Computed values

## PbCd4Te5 (R3m)
TASK results
remark: doubtful
hole mass (harmonic mean over directions): 0.432 m_e

## ScCr5 (C2/m), on the lattice of ScMo5
r2SCAN results
remark: doubtful
density of states within about 0.2 eV of the Fermi level: 0.943 states/eV per atom
spin polarisation near the Fermi level: 13.27 %
shear modulus (Hill average): 35.50 GPa
Young's modulus (Hill average): 87.64 GPa
largest spin moment on one atom: 3.420 μB
Poisson's ratio (Hill average): 0.234

## Nb2MoO8 (Cmm2), +3% biaxial strain in the (001) plane, other dimensions held
HSE06 results
remark: doubtful: two programs disagree under PBEsol
energy relative to the unstrained cell: 38.16 meV/atom

## Ba2PdNiSb2 (P-6m2)
MACE-MPA-0 (machine-learned potential) results
lowest optical phonon at the zone centre (negative if imaginary): 50.25 cm⁻¹

## Mo4GaC2P (P-6m2)
PBEsol results
calculated band gap: 0.00 eV

## Sc5HfMn4 (P4/mmm)
PBEsol results
transverse speed of sound in a polycrystal: 2.373 km/s
elastic Debye temperature: 306.7 K

## Y3NbO7 (Cmcm)
PBEsol results
transverse speed of sound in a polycrystal: 3.967 km/s
elastic Debye temperature: 560.8 K

## niggliite (PtSn)
MS-PBEl results
volume: 20.0 Å³/atom
measured: volume = 19.78 Å³/atom (diffraction)

## TiVPtS6 (Cm), -2% biaxial strain in the (010) plane
HSE06+D3(BJ) results
net moment: 0.11 μB/atom

## Hf3Co2Ag3 (P-62m)
AM05 results
remark: doubtful: it includes the strain energy of another functional's geometry
energy of formation: -0.21 eV/atom

## layered lithium chromite, -0.8% uniaxial strain along [0001]
PBEsol results
remark: not the ground state
volume: 8.6 Å³/atom
measured: unstrained LiCrO2 (R-3m): volume = 8.76 Å³/atom (diffraction)

## LiNbOsSn (F-43m)
PBEsol results
bulk modulus: 181 GPa